triclinic Sr3CaZn2W2O12 in P1, No. 1 by vdW-DF-C09 -> mean atomic volume 12.3 Å³/atom
monoclinic In2GaAlP4 in Cm, No. 8 by PBEsol -> mean atomic volume 22.7 Å³/atom
tetragonal indium (In) in I4/mmm, No. 139 by PBE -> mean atomic volume 27.5 Å³/atom [measured: volume 26.02 Å³/atom (diffraction)]
clausthalite (lead(II) selenide) by LAK -> mean atomic volume 31.4 Å³/atom [measured: volume 28.67 Å³/atom (298 K, diffraction)]
orthorhombic Pb2HfSnO6 in Pmm2, No. 25 by PBEsol -> mean atomic volume 13.9 Å³/atom
monoclinic MgPb4SnSe5S in Pm, No. 6 by LDA -> mean atomic volume 26.1 Å³/atom
rhombohedral KInS2 in R-3m, No. 166 by r2SCAN -> mean atomic volume 24.0 Å³/atom [measured: KInS2 (C2/c): volume 27.91 Å³/atom (diffraction)]
orthorhombic Al2Ga2P3As in Amm2, No. 38 by PET-OMat-S (machine-learned potential) -> mean atomic volume 21.5 Å³/atom
monoclinic Mo2SiGe in P21, No. 4 by PET-OMat-S (machine-learned potential) -> mean atomic volume 15.0 Å³/atom
orthorhombic HfZr3CN3 in Amm2, No. 38 by optB88-vdW -> mean atomic volume 12.2 Å³/atom
cubic Mg4AgAu3 in Im-3m, No. 229 by PBE+D4 -> mean atomic volume 17.7 Å³/atom
TiTa2MoSi8 in Pmm2 by PET-MAD-S 1.6 (machine-learned potential) -> mean atomic volume 14.2 Å³/atom
orthorhombic Al4P3As in Amm2, No. 38 by PBE -> mean atomic volume 21.6 Å³/atom
rhombohedral In2AlGaO6 in R3, No. 146 by MACE-MPA-0+D3(BJ) (machine-learned potential) -> mean atomic volume 11.0 Å³/atom
cubic Ge5C3 in P-43m, No. 215 by GFN1-xTB (tight binding) -> mean atomic volume 15.3 Å³/atom
orthorhombic Zn3SSe2 in Cmc21, No. 36 by Stillinger-Weber (force field) -> mean atomic volume 21.9 Å³/atom